Simulation summary

Compound & Method & Theoretical minimum direct band gap [eV] & observed \\
\hline
M-YTaO$_{4}$ & GGA-PBE & 4.163 & optical gap = 5.0 eV (single crystal, absorption edge from Tauc plots of polarized transmittance) \\